1. CdZnSeTe (space group P3m1), -1.5% uniaxial strain along [1-100]: PET-MAD-S 1.6 (machine-learned potential) E_strained − E_unstrained 1.159 meV/atom, uniaxial stress (tension positive) -0.833 GPa
2. ordered Ge0.25Si0.75O2 (space group Immm): LDA calculated smallest direct gap 3.666 eV
3. In4AlP3As2 (space group R3m): PET-OMat-S (machine-learned potential) elastic constant C44 26.76 GPa
4. ordered Hg0.5Zn0.5Te (space group P6_3mc): vdW-DF2 cell volume per atom 37.4 Å³ per atom
5. CdGeSe2 (space group P4mm): LDA (remark: doubtful: it includes the strain energy of another functional's geometry) E_f -0.02 eV/atom
6. magnesium oxide (space group Fm-3m): TPSS K_0 158 GPa; vs lab value: bulk modulus 163 GPa (periclase)
7. Ruddlesden-Popper strontium orthostannate (space group I4/mmm): PBEsol+D3 harmonic average of the effective mass of holes over crystal directions 1.323 m₀
8. B2 iron monoaluminide: PBEsol E_f -0.36 eV/atom; vs lab value: formation enthalpy -50 kJ/mol (thermochemical measurement)
9. Sn2SiGeO8 (space group Immm): HSE06@PBE calculated band gap 3.30 eV
10. ordered In0.5Al0.5P (space group P3m1), +1% biaxial strain in the (11-20) plane: PBEsol (remark: without LO-TO splitting) highest phonon wavenumber at q = 0 (without LO–TO splitting) 401 cm⁻¹
11. beta-molybdenum disilicide, +3.6% biaxial strain in the (0001) plane: PBEsol lowest zone-center optical phonon frequency (negative if imaginary) 185.5 cm⁻¹
12. MoPt (space group P-6m2): PW91 electronic DOS in a window of about ±0.2 eV centered on the Fermi energy 0.797 states/eV per atom, mean magnitude of the group velocity on the Fermi surface 5.469 10⁵ m/s